First-principles data

At the TASK level, orthorhombic Sn₃Pb₂S₂Se₃ (space group Imm2) shows a calculated bandgap of 0.6 eV. At the r2SCAN level, tetragonal Cu₃GeS₄ (space group I4̄2m) shows a calculated bandgap of 0.0 eV. At the HSE06 level, tetragonal Mg₄As₂O (space group I4/mmm) shows a calculated bandgap of 1.8 eV. At the PBEsol level, MnP-type WP (space group Pnma) (-1% uniaxial strain along [100]) shows a calculated bandgap of 0.0 eV. Experiment gives unstrained WP (Pnma) a band gap of 0 eV (a metal, no gap). At the AK13 level, orthorhombic Ge₂SiN₄ (space group Imma) ((001) biaxial strain, ε = -0.75%) shows a calculated bandgap of 3.4 eV. At the HSE06 level, Hg3SSe2 (space group Cmc21) shows a calculated bandgap of 0.2 eV. At the LDA level, FeSi (space group Pm-3m) (at 9 GPa) shows a calculated bandgap of 0.0 eV. As measured, FeSi (B20 cubic chiral, P213) at ambient pressure has a band gap of 0.06 eV (single crystal, electrical resistivity). At the HSE06 level, orthorhombic CdPtSn₂O₆ (space group Cmmm) ([001] axis strained uniaxially by -0.75%) (remark: doubtful) shows a calculated bandgap of 0.2 eV. According to HSE06, NbCu3 (space group I4/mmm) has a calculated bandgap of 0.0 eV. According to B3PW91, Na2YBiSe4 (space group P2/m) (on the lattice of Na2AcBiSe4) has a calculated bandgap of 2.5 eV. At the HSE12s+SOC level, orthorhombic Zr₂AuAg (space group Pmm2) (at the lattice parameters of Zr₂AuZn) shows a calculated bandgap of 0.0 eV. At the AM05 level, LiLaNCl (space group R3m) shows a calculated bandgap of 2.1 eV. At the HSE06 level, Sr2PdGa3 (space group P-6m2) shows a calculated bandgap of 0.0 eV. At the HSE06 level, orthorhombic Ti₅Pb (space group Cmmm) shows a calculated bandgap of 0.0 eV. At the LDA+SOC level, TiMoSi3C5 (space group P3m1) (+2% biaxial strain in the (0001) plane, other dimensions held) shows a calculated bandgap of 0.0 eV. According to r2SCAN, trigonal InGa₅P₅Sb (space group P3m1) ((0001) biaxial strain, ε = +1.2%) (remark: doubtful: the gap is so narrow that the bands may be crossed or inverted) has a calculated bandgap of 0.0 eV.